r2SCAN gives AlGaIn2P3Sb [Cm, no. 8] (+1% biaxial strain in the (001) plane) (remark: without LO-TO splitting) a highest zone-center phonon of 377 cm⁻¹.
When unstrained InS (Pnnm) is measured, the highest zone-centre phonon is 317.6 cm⁻¹ (single crystal, 300 K, Raman scattering). r2SCAN predicts that InS [Pnnm, no. 58] (+0.5% biaxial strain in the (001) plane) (remark: without LO-TO splitting) has a highest zone-center phonon of 336 cm⁻¹.
r2SCAN gives Ta3Ti2W [Cmmm, no. 65] (remark: without LO-TO splitting) a highest zone-center phonon of 231 cm⁻¹.
PBEsol gives CsO3RbSn2 [R-3m, no. 166] (-0.8% biaxial strain in the (10-10) plane) (remark: without LO-TO splitting) a highest zone-center phonon of 676 cm⁻¹.
HSE03 gives MgCd3S3Se [P3m1] (remark: without LO-TO splitting) a highest zone-center phonon of 323 cm⁻¹.
HSE06 predicts that AuSn2 [Pnnm] (remark: without LO-TO splitting) has a highest zone-center phonon of 169 cm⁻¹.
r2SCAN gives Mg6O3SSe2 [P1, no. 1] (+1% biaxial strain in the (100) plane) (remark: without LO-TO splitting) a highest zone-center phonon of 540 cm⁻¹.
PBEsol predicts that CoMoNbTi [F-43m, no. 216] (remark: without LO-TO splitting) has a highest zone-center phonon of 254 cm⁻¹.
PBEsol gives Al3Ga2O8 [C2/m, no. 12] (-1% biaxial strain in the (010) plane) (remark: without LO-TO splitting) a highest zone-center phonon of 771 cm⁻¹.
r2SCAN gives Bi2CaO6 [P-31m, no. 162] (-1% biaxial strain in the (0001) plane) (remark: without LO-TO splitting) a highest zone-center phonon of 585 cm⁻¹.
PET-OMAD-S+D3(BJ) (machine-learned potential) gives Li2MgSe4Zr [P2/m, no. 10] (remark: without LO-TO splitting) a highest zone-center phonon of 323 cm⁻¹.
When PtS2 (P-3m1) is measured, the highest zone-centre phonon is 343 cm⁻¹ (film, Raman). vdW-DF3-opt2 predicts that 1T-PtS2 (remark: doubtful: it relaxed to a cell whose proportions differ from the given one's by over 8%; without LO-TO splitting) has a highest zone-center phonon of 327 cm⁻¹.
PBEsol gives Al8BaSr3 [P3m1, no. 156] (remark: without LO-TO splitting) a highest zone-center phonon of 259 cm⁻¹.
PET-OMAD-S (machine-learned potential) gives Mg3S5Se2Zn4 [R3m, no. 160] (remark: without LO-TO splitting) a highest zone-center phonon of 396 cm⁻¹.
HSE12 gives Fe3Si2W [P4/mmm, no. 123] (-0.75% uniaxial strain along [100]) (remark: without LO-TO splitting) a highest zone-center phonon of 482 cm⁻¹.
r2SCAN predicts that Al3Ni2 [Immm, no. 71] (-2% biaxial strain in the (100) plane) (remark: without LO-TO splitting) has a highest zone-center phonon of 404 cm⁻¹.